Simulation summary

Formula  Symmetry  System  Functional  Remark  Result  experiment
NaFe2O3  P-3m1, No. 164  +1.5% uniaxial strain along [1-100]  DFT-PBE  not the ground state  largest spin moment on one atom 3.639 μB; energy relative to the unstrained cell 1.254 meV/atom; uniaxial stress, positive in tension 2.463 GPa  -
rhombohedral BiFeO3  -  +1.5% biaxial strain in the (0001) plane  DFT-r2SCAN  -  largest spin moment on one atom 3.950 μB  BiFeO3 (R3c): ordered moment = 3.9 μB (for Fe, give or take 0.2, including the spin that spreads onto neighbouring oxygen, at 5 K, by inelastic neutron scattering, on a single crystal)
AgCrTe2  R3m, No. 160  +3% biaxial strain in the (0001) plane, other dimensions held  DFT-PBE  -  largest spin moment on one atom 3.150 μB; energy relative to the unstrained cell 14.09 meV/atom; mean in-plane stress, positive in tension 2.643 GPa  -
MgNiTi2O6  R3, No. 146  -  DFT-HSE06  -  largest spin moment on one atom 1.701 μB  -
MnZnS2  Cm, No. 8  -2% biaxial strain in the (010) plane  DFT (LDA)  -  largest spin moment on one atom 3.756 μB  -
TiMn2P  I41/amd, No. 141  -  DFT-PBE  -  largest spin moment on one atom 0.000 μB  -
Ba2RuNbO6  P4/mmm  +3% uniaxial strain along [110], other dimensions held  HSE03  -  largest spin moment on one atom 0.838 μB  -
CoF2  P42/mnm  -  DFT-PBE  not the ground state  largest spin moment on one atom 2.746 μB  ordered moment = 2.57 μB (for Co, at a low temperature)
BaMnSb2  I4/mmm  at 1.5 GPa  PBE0  -  largest spin moment on one atom 4.269 μB  BaMnSb2 (I4/mmm): ordered moment = 3.95 μB (for Mn, at 4 K, by neutron diffraction, on a single crystal)
Ce3TaO6Cl3  P63/m, No. 176  +2.4% biaxial strain in the (0001) plane  DFT-PBEsol  -  largest spin moment on one atom 0.663 μB; energy relative to the unstrained cell 10.06 meV/atom; mean in-plane stress, positive in tension 4.544 GPa  -
MgV2C4O12  C2, No. 5  -  PBE+U  -  largest spin moment on one atom 1.900 μB  -
Cs2MoNaF6  Fm-3m, No. 225  +2.4% biaxial strain in the (111) plane  DFT-PBEsol  -  largest spin moment on one atom 2.519 μB  -
MnSiN2  Pna21  +4.5% shear strain between [100] and [001]  DFT-PBE  -  largest spin moment on one atom 3.624 μB; energy relative to the unstrained cell 4.869 meV/atom; shear stress 3.231 GPa  -
Zr2VRu3Si3  Amm2, No. 38  -3% uniaxial strain along [100]  DFT-PBEsol  doubtful  largest spin moment on one atom 0.332 μB  -
CdCl2-type NiCl2  R-3m, No. 166  at 4.5 GPa  DFT (LDA)  -  largest spin moment on one atom 1.335 μB  NiCl2 (CdCl2 type, R-3m) at ambient pressure: ordered moment = 2.11 μB (for Ni)
LaYV2O6  P-3m1, No. 164  spins ferromagnetic  DFT-HSE06  -  largest spin moment on one atom 1.512 μB  -
Bi4CoNi3O12  P-1, No. 2  -  DFT-r2SCAN  -  largest spin moment on one atom 2.680 μB  -
Mn2Ni2W2O9  P-3c1, No. 165  -  PBE+U  -  largest spin moment on one atom 4.600 μB  -
SrMn2SbBi  P3m1, No. 156  -  optB88-vdW  -  largest spin moment on one atom 3.617 μB  -
LiMnVO5  Pmn21, No. 31  -  DFT-r2SCAN  -  largest spin moment on one atom 2.740 μB  -
BaCa2V2O7  Cmcm, No. 63  -  DFT-r2SCAN  -  largest spin moment on one atom 0.910 μB  -
MnSnCl6  R3, No. 146  +3% biaxial strain in the (0001) plane  rev-vdW-DF2  -  largest spin moment on one atom 4.410 μB; energy relative to the unstrained cell 6.619 meV/atom; mean in-plane stress, positive in tension 1.544 GPa  -
Ta2NbMn8Al  P3m1, No. 156  -  DFT-PBE  -  largest spin moment on one atom 1.060 μB  -
Sr2LaVO6  I4/m, No. 87  -  DFT-r2SCAN  -  largest spin moment on one atom 0.000 μB  -
Mn2Co2OF6  Fd-3m, No. 227  -  PBE+U  -  largest spin moment on one atom 4.690 μB  -
TiBr3  -  sheet  DFT-PBEsol  -  largest spin moment on one atom 0.740 μB  -
CrVO4-type PVO4  Cmcm  -1.2% uniaxial strain along [100]  PBEsol0  not the ground state  largest spin moment on one atom 1.534 μB  PVO4 (Cmcm): ordered moment = 0.8 μB (for V, at 2 K, by neutron diffraction, on a powder)
CdMnO2  R-3m  +2.25% biaxial strain in the (0001) plane, other dimensions held  DFT-PBE  not the ground state  largest spin moment on one atom 4.423 μB; energy relative to the unstrained cell 11.22 meV/atom; mean in-plane stress, positive in tension 6.376 GPa; mean Fermi velocity 2.360 10⁵ m/s  -
CaMgCrO4  Fmm2  -  DFT-PBEsol  not the ground state  largest spin moment on one atom 1.590 μB  -
PdMnO3  Pmma, No. 51  -  PBE+U  -  largest spin moment on one atom 4.480 μB  -
Ba2Mn3Pd7O14  C2/m  -  DFT-r2SCAN  -  largest spin moment on one atom 4.380 μB  -
SrLuMn4O7  Cc, No. 9  -  PBE+U  -  largest spin moment on one atom 4.540 μB  -